DFT results

1. Pt2Te2SeS (space group Pm): r2SCAN meta-GGA mean distance from the Pt site to its 6 nearest neighbours 2.591 Å
2. SSe (space group P1, no. 1), biaxial ε_∥ = +3%, (010) plane: rVV10 (remark: doubtful: it relaxed to a cell whose proportions differ from the given one's by over 8%; without LO-TO splitting) top optical phonon 378 cm⁻¹
3. GaHf₂ (space group I4/mmm, no. 139), with the lattice vectors of Ti₂Ga: DFT-LDA calculated band gap 0.00 eV [lab value: unstrained GaHf2 (C16 (Al2Cu type), I4/mcm): band gap 0 eV (a metal, no gap)]
4. CuOSY (space group P4/nmm, no. 129), under 5 GPa pressure: HSE06 hybrid DFT lowest optical phonon at the zone centre (negative if imaginary) 68.59 cm⁻¹
5. HfMoZn₄ (space group F4̄3m, no. 216): SevenNet-0 (machine-learned potential) longitudinal speed of sound in a polycrystal 4.422 km/s, transverse speed of sound in a polycrystal 2.024 km/s, elastic Debye temperature 274.8 K
6. InPS3Se (space group P1), -3% uniaxial strain along [001]: r2SCAN meta-GGA energy relative to the unstrained cell 2.913 meV/atom, uniaxial stress, positive in tension -1.180 GPa
7. GaAlB2N4 (space group Pm), +3% biaxial strain in the (010) plane: DSH calculated band gap 5.30 eV
8. ZnHgTi2O6 (space group R3), +1.2% uniaxial strain along [0001]: r2SCAN meta-GGA lowest optical phonon at the zone centre (negative if imaginary) 85.44 cm⁻¹, mean electronic relative permittivity 5.816, long-wavelength refractive index (mean over directions) 2.412, birefringence (extraordinary less ordinary index) -0.177
9. Al₃Ni₂Rh (space group P3̄m1, no. 164): vdW-DF3-opt1 volume 12.5 Å³ per atom
10. Mg₂STe₄Zn₃ (space group R3m, no. 160): PBEsol+U mean electron mass 0.17 electron masses
11. RbS₂Sc (space group R3̄m, no. 166), with the lattice vectors of RbYS₂: DFT-LDA (remark: without LO-TO splitting) top optical phonon 292 cm⁻¹
12. AlN₂Sc (space group Pmm2, no. 25): GGA-PBEsol calculated smallest direct gap 0.743 eV
13. MoS3 (space group Imma): DFT-LDA density of states within about 0.4 eV of the Fermi level 0.649 states/eV per atom
14. KLi₂O₄V (space group I4̄2m, no. 121), under 2.5 GPa pressure: MS0 calculated band gap 4.23 eV
15. OSn (space group Pmn2₁, no. 31), shear strain of +0.75% between the [100] and [010] directions: GLLB-SC calculated smallest direct gap 3.122 eV [lab value: unstrained OSn (P4/nmm): smallest direct gap 2.27 eV]
16. Mg4Pd2SnGe (space group P-6m2): GGA-PBEsol bulk modulus 81 GPa
17. CdPb₅S₆ (space group P3̄m1, no. 164): SevenNet-l3i5 (machine-learned potential) energy of formation -0.53 eV per atom
18. HgZnS2 (space group Pmn21): r2SCAN meta-GGA lowest optical phonon at the zone centre (negative if imaginary) 22.43 cm⁻¹
19. Al₂Ga₂S₇Sr₂Te (space group Cm, no. 8), uniaxially strained by +2.4% along [100], zero transverse strain: GGA-PBEsol static permittivity 10.4
20. As₂Ga₅P₂Sb (space group R3m, no. 160), biaxial ε_∥ = +0.5%, (101̄0) plane: PET-OMAD-S (machine-learned potential) (remark: without LO-TO splitting) top optical phonon 348 cm⁻¹
21. CLaNi₂P (space group Cmcm, no. 63): AM05 (remark: doubtful: it includes the strain energy of another functional's geometry) energy of formation -0.47 eV per atom
22. La6N4TeS (space group C2/m): MACE-MPA-0 (machine-learned potential) lowest optical phonon at the zone centre (negative if imaginary) 58.18 cm⁻¹
23. ω-Ti, +1.2% [11̄00] uniaxial strain: HSE06 hybrid DFT (remark: without LO-TO splitting) top optical phonon 250 cm⁻¹
24. rhombohedral KNbO₃, +3% [112̄0] uniaxial strain: HSE06 hybrid DFT calculated band gap 3.60 eV
25. HfMoCu (space group P4/nmm): GGA-PBEsol lowest optical phonon at the zone centre (negative if imaginary) 74.42 cm⁻¹
26. Pd₅TiZn (space group P4/mmm, no. 123): PET-OMat-S (machine-learned potential) bulk modulus 135 GPa
27. monoclinic Cu₂S₃Si, uniaxially strained by +3.6% along [001], zero transverse strain: r2SCAN meta-GGA energy relative to the unstrained cell 9.967 meV/atom, uniaxial stress, positive in tension 4.943 GPa
28. ClIN₂Sr₄ (space group R3̄m, no. 166): GGA-PBEsol bulk modulus 50 GPa
29. PdPtS₈Sn₂ (space group P1̄, no. 2), under biaxial strain of +3.6% in the (100) plane, other dimensions fixed: rVV10 (remark: without LO-TO splitting) top optical phonon 301 cm⁻¹
30. SiW (space group P4/nmm, no. 129): PET-MAD-S 1.6 (machine-learned potential) lowest optical phonon at the zone centre (negative if imaginary) 158.3 cm⁻¹
31. GaLiSe₂ (space group P4̄m2, no. 115): SevenNet-l3i5 (machine-learned potential) volume 23.8 Å³ per atom [lab value: GaLiSe2 (Pna21): volume 22.98 Å³/atom (diffraction)]
32. O₄WZn (space group I4₁/a, no. 88): PET-OMat-S (machine-learned potential) lowest optical phonon at the zone centre (negative if imaginary) -100.2 cm⁻¹